{"compound": "hexagonal Ga2CaP2", "space_group": "#194", "system": "3 GPa", "method": "PET-OMAD-S (machine-learned potential)", "volume [Å³ per atom]": 19.7}
{"compound": "B2 nickel monoaluminide", "method": "PBE", "volume [Å³ per atom]": 12.1, "expt.": "volume 11.96 Å³/atom (diffraction)"}
{"compound": "TiMoN2", "space_group": "P3m1", "method": "PBE", "volume [Å³ per atom]": 10.0}
{"compound": "RuO4", "space_group": "C2/c", "system": "-0.75% biaxial strain in the (100) plane", "method": "rev-vdW-DF2", "volume [Å³ per atom]": 15.1}